| Crystal | Symmetry | Case | Theory | Result | measured |
|---|---|---|---|---|---|
| ordered Ga<sub>0.6</sub>In<sub>0.4</sub>P<sub>0.2</sub>As<sub>0.8</sub> | R3m, rhombohedral | - | PET-OMat-S (machine-learned potential) | B<sub>0</sub> 55 GPa | - |
| MgZn<sub>2</sub>O<sub>3</sub> | P3m1, trigonal | 33% unlike-species pairs, P3m1 ordering | PBEsol | calculated energy band gap 1.2 eV | MgZn2O3 (alloy, P63mc): band gap 3.99 eV (film, optical transmission) |
| Ag<sub>2</sub>MgHfSe<sub>4</sub> | P-3m1, trigonal | - | PBEsol | formation energy from the elements -0.6 eV per atom | - |
| NbW3Se8 | Pmm2 | +3.6% uniaxial strain along [100], other dimensions held | GFN1-xTB (tight binding) | electronic density of states near the Fermi level (within about 0.4 eV) 0.310 states/eV per atom; elastic strain energy 10.81 meV/atom; uniaxial stress σ (positive in tension) 4.845 GPa | - |